Simulation summary

Formula, Symmetry, System, experimental value, Theory, Remark, Result
tetragonal intermetallic MnTlSn, I4mm, -, -, HSE06 hybrid DFT, doubtful: it relaxed to a cell whose proportions differ from the given one's by over 8%, density of states within about 0.2 eV of the Fermi level 0.478 states/eV per atom; spin polarisation near the Fermi level -11.40 %; elastic constant C11 62.03 GPa; elastic constant C12 27.25 GPa; elastic constant C13 33.24 GPa; elastic constant C33 36.34 GPa
cubic CaMgGe (calcium magnesium germanide), F-43m, -, -, DFT (PBEsol), without LO-TO splitting, highest zone-center phonon frequency 226 cm-1
cubic Nb4Rh4Sn3Sb (niobium rhodium tin antimonide), P-43m, -, -, r2SCAN meta-GGA, doubtful: two programs disagree under PBEsol, density of states within about 0.4 eV of the Fermi level 0.881 states/eV per atom
cubic indium monotelluride (InTe), Fm-3m, "(111) biaxial strain, ε = +1.2%", -, MACE-MPA-0 (machine-learned potential), -, "energy relative to the unstrained cell 1.285 meV/atom; mean in-plane stress, positive in tension 0.544 GPa"
GaAl2N3, I4/mmm, -, -, DFT (PBEsol), doubtful, lattice thermal conductivity along the c axis at 300 K 20.09 W/(m K)
beta-tin, -, "ε_[001] = -1%, uniaxial", -, SCAN, -, "density of states within about 0.2 eV of the Fermi level 0.450 states/eV per atom; mean Fermi velocity 13.44 10⁵ m/s; energy relative to the unstrained cell 0.669 meV/atom; uniaxial stress, positive in tension -0.847 GPa"
monoclinic zinc tungstate (ZnWO4), P2/c, "ε_[010] = -1%, uniaxial", -, HSE06 hybrid DFT, -, longest distance from O to its first shell of neighbours 2.130 Å; mean transverse strain 0.268 %
A15 Ta3Au, -, "(001) biaxial strain, ε = +0.5%", -, HSE06 hybrid DFT, without LO-TO splitting, highest zone-center phonon frequency 250 cm-1
TlSbF4, C2, -, TlSbF4 (P21/c): volume = 18.04 Å³/atom (diffraction), MACE-MPA-0 (machine-learned potential), -, volume 23.4 Å³/atom
monoclinic copper(III) fluoride (CuF3), C2/m, -, -, HSE06+D3(BJ), -, largest spin moment on one atom 1.285 μB
rhombohedral intermetallic MnRu2Al, R-3m, -, -, r2SCAN meta-GGA, -, formation energy -0.50 eV/atom
CaMg5P4, P-3m1, "+2.4% biaxial strain in the (0001) plane, other dimensions held", -, r2SCAN meta-GGA, -, "energy relative to the unstrained cell 12.05 meV/atom; mean in-plane stress, positive in tension 3.724 GPa"